DFT results

r²SCAN+D4 predicts that ScI2 (scandium(II) iodide) (P-3m1) has a volume per atom of 34.6 A^3/atom.

hybrid DFT (HSE06) gives Ba2In2O5 (Ima2) a volume per atom of 17.0 A^3/atom. In the lab, it shows a volume of 16.97 Å³/atom (diffraction).

DFT (r2SCAN) predicts that Zr5Ta4C5N4 (R-3m) has a formation energy per atom of -1.22 eV atom⁻¹.

r²SCAN+rVV10 gives the (010) face of KZr16Ge16Sb8Te8 (Cmmm) a work function of 3.00 eV.